Experiment gives C (diamond, Fd-3m) a shear modulus of 535 GPa (isotropic average), a Young's modulus of 1000 GPa, a Poisson's ratio of 0.069 (CVD diamond), a Knoop hardness of 7000 kgf/mm² (298 K) and a longitudinal speed of sound of 18000 m/s, or 18 km/s (average value). At the Tersoff (force field) level, C (R-3) (remark: doubtful) shows an isotropic shear modulus μ (Hill approximation) of 357.5 GPa, an isotropic Young's modulus in the Voigt–Reuss–Hill (VRH) scheme of 819.2 GPa, a ΔE relative to P63/mmc of 772.0 meV atom⁻¹, a Voigt-Reuss-Hill Poisson ratio ν_VRH of 0.146, a hardness (Vickers, empirical estimate) of 53.99 GPa and a longitudinal wave velocity of the polycrystalline aggregate of 15.36 km/s.
At the SevenNet-0 (machine-learned potential) level, Ge3Sn3N8 (Cc) (remark: without LO-TO splitting) shows a highest optical phonon frequency at Γ of 763 cm^-1.
When CdZn4S5 (alloy, F-43m) is measured, the band gap is 3.25 eV (film, 190 nm, optical absorption). At the revPBE level, CdZn4S5 (R3m) shows a theoretical band gap of 1.99 eV.
At the r²SCAN level, LaNi2PbSi (I4mm) shows a cell volume per atom of 19.2 Å³/atom.
According to PBEsol, Ge3Hf3N8 (C2) has a calculated density of 8.356 g/cm³, a mean nearest-neighbour distance of 1.888 Å, a unit-cell edge length a of 9.493 Å, a unit-cell edge length b of 7.529 Å, a unit-cell parameter c of 6.652 Å and a conventional-cell β of 133.7 degrees.
According to GFN1-xTB (tight binding), In4GaP3As2 (R3m) has an isotropic shear modulus μ (Hill approximation) of 21.40 GPa, an isotropic Young's modulus in the Voigt–Reuss–Hill (VRH) scheme of 57.64 GPa, a second-order elastic constant C11 of 91.60 GPa, a second-order elastic constant C12 of 48.20 GPa, a second-order elastic constant C13 of 43.90 GPa and a second-order elastic constant C33 of 110.8 GPa.
According to SevenNet-0 (machine-learned potential), MgBeO2 (P3m1) (+0.5% uniaxial strain along [1-100]) has a strain-induced change in total energy of 0.092 meV atom⁻¹ and an axial stress under uniaxial loading (tensile positive) of 0.609 GPa.
According to PBEsol, BiAl3O6 (Pm) has a calculated density of 4.522 g/cm³, a mean nearest-neighbour distance of 1.782 Å, a unit-cell edge length a of 4.481 Å, a unit-cell edge length b of 3.148 Å, a unit-cell parameter c of 10.27 Å and a conventional-cell β of 101.8 degrees.
At the MACE-MPA-0 (machine-learned potential) level, half-Heusler TaFeSb (remark: without LO-TO splitting) shows a highest optical phonon frequency at Γ of 189 cm^-1.
At the PBE level, Hf2Zr3CN4 (I4mm) (+1% uniaxial strain along [110]) shows an average Poisson strain of -0.176 %.
According to PBEsol, ScGaN2 (P-3m1) (on the lattice of ScInN2) has a theoretical lowest direct band-gap energy E_dir of 0.819 eV.
According to MACE-MPA-0 (machine-learned potential), Al4PAs3 (Pmm2) has a total-energy difference E − E(ordered I-42m) of 3.251 meV atom⁻¹.
At the PBE level, HfTa2Nb2N5 (I4mm) ((001) biaxial strain, ε = +1.5%) (remark: doubtful) shows a density of states within about 0.2 eV of the Fermi energy of 0.393 states/eV per atom and a strain-induced change in total energy of 11.25 meV atom⁻¹.
At the WC level, a free-standing 2D crystal of TiTe2 shows a WF of 4.90 eV.
According to PBEsol, RbLuAsI (R3m) (external pressure of 4 GPa) has a cell volume per atom of 29.5 Å³/atom.
When unstrained ZrO2 (P42/nmc) is measured, the volume is 11.13 Å³/atom (diffraction). According to PET-MAD-S 1.6 (machine-learned potential), t-ZrO2 (+1% [001] uniaxial strain) has a cell volume per atom of 11.4 Å³/atom.